C14 ScFe$_2$ in No. 194 / r2SCAN0 / volume: 15.9 Å³/atom [measured: ScFe2 (Fd-3m): volume = 14.53 Å³/atom (diffraction)]
orthorhombic dicalcium germanide / SCAN / volume: 27.5 Å³/atom [measured: Ca2Ge (P63mc): volume = 31.39 Å³/atom (diffraction)]
FeTe$_2$O$_5$Br in No. 14 / r2SCAN+D4 / volume: 16.7 Å³/atom [measured: volume = 16.67 Å³/atom (291 K, diffraction)]
EuIr2Si2 in I4/mmm / vdW-DF-cx / volume: 16.8 Å³/atom [measured: volume = 16.78 Å³/atom (diffraction)]
CsSnI$_3$ (cesium tin triiodide) in No. 62 / SCAN (remark: it relaxed far from the starting structure) / volume: 46.8 Å³/atom [measured: volume = 43.59 Å³/atom (300 K, diffraction)]
chalcopyrite AgGaS2 in I-42d / revPBE+D3 / volume: 21.0 Å³/atom [measured: volume = 21.30 Å³/atom (diffraction)]
LaCuOS (lanthanum copper oxysulfide) in No. 129 / optB88-vdW / volume: 17.0 Å³/atom [measured: volume = 17.00 Å³/atom (diffraction)]
EuSe$_2$ (europium diselenide) in No. 140 / r2SCAN0 / volume: 27.0 Å³/atom
B35 iron germanide / HSEsol / volume: 15.0 Å³/atom [measured: FeGe (P213): volume = 12.89 Å³/atom (diffraction)]
Cu$_{12}$Sb$_4$S$_{13}$ in No. 217 / r2SCANh / volume: 19.0 Å³/atom [measured: volume = 19.00 Å³/atom (295 K, diffraction)]
CaSnSiO5 in C2/c / r2SCAN0 / volume: 12.1 Å³/atom [measured: volume = 12.16 Å³/atom (diffraction)]
B2 cobalt aluminide / r²SCAN / volume: 11.4 Å³/atom